At the HSE06 level, SrInIO6 in P-31c shows a calculated band gap of 4.25 eV. According to r2SCAN, Al₄CON₂ in Pmn2₁ has a formation energy per atom of -1.53 eV/atom. According to r2SCAN, Mn2VGa in Fm-3m has a bulk modulus K of 103 GPa. According to Boltzmann equation in the hybrid HSE06, TiFeCoAl in F-43m (temperature: 300) has an orientationally averaged κph at room temperature from the BTE with HSE06 force constants of 91.26 W/(m K), a phonon thermal conductivity κph in the direction where it is lowest, from the Boltzmann equation with HSE06 at room temperature of 91.26 W/(m K), an anisotropy factor κ_lat(max)/κ_lat(min) at room temperature from the BTE with the HSE06 hybrid functional of 1.00, a mean relative phonon linewidth at room temperature (BTE, HSE06) of 0.10 % and an off-diagonal fraction κOD/κL at room temperature from phonon Boltzmann transport at the HSE06 level of 0.00 %. At the revTPSS level, Ni in Fm-3m shows a largest atomic magnetic moment of 0.69 μB, a volume magnetization μ0M of 0.74 T, a magnitude of the spin polarization at the Fermi level of 76 % and an energy gain of the FM state over the most stable alternative spin configuration of 63 meV per magnetic atom. In the lab, Ni (Fm-3m) shows an ordered moment of 0.62 μB (for Ni, neutron scattering) and a saturation magnetisation of 0.61 T (fcc, 290 K). According to r2SCAN+rVV10, the Ti-V-Mo compound Ti₂VMo₂ in I4/mmm (remark: the magnetic order is undecided) has a largest atomic magnetic moment of 0.44 μB, a volume magnetization μ0M of 0.00 T, a magnitude of the spin polarization at the Fermi level of 0.00 % and an energy gain of the FM state over the most stable alternative spin configuration of -1 meV per magnetic atom. According to r2SCAN, the (0001) surface of Ca5Ta4O15 in P-3c1 has a VBM depth below vacuum of 5.65 eV. According to linear response in r2SCAN, SrPd2P2 in I4/mmm has an EPC constant λ calculated with r2SCAN of 0.52. Experiment gives it an electron–phonon coupling constant of 0.42 (single crystal, by McMillan's formula). At the r2SCAN level, Ca5Ge3 in I4/mcm shows a shear modulus of 30 GPa and an E-modulus of 73 GPa. At the r2SCAN+rVV10 level, indium selenide (In₄Se) in I4/m shows an ωp,a of 5.74 eV, a b-axis plasma frequency of 5.74 eV, a plasma energy along the c direction of 7.04 eV and a largest plasma energy ħω_p along any direction of 7.04 eV. At the r2SCAN level, Ca2BiF in P21/c shows a shear modulus of 24 GPa and an E-modulus of 60 GPa. At the r2SCAN, with independent particles level, niobium iron boride (NbFe₂B₄) in Immm shows an extinction coefficient k of the film at 193 nm of 2.13, a n_film(193 nm) of 2.26 and a thickness giving an optical density (OD) of 3 at a wavelength of 193 nm of 49 nm.